Computed values

Experiment gives S2Si (Ibam) a formation enthalpy of -250 kJ/mol, or -0.88 eV/atom (298 K, thermochemical tables).
Q: What does PET-OMat-S+D3(BJ) (machine-learned potential) give for HP3-S2Si?
A: The formation energy is -0.8 eV per atom.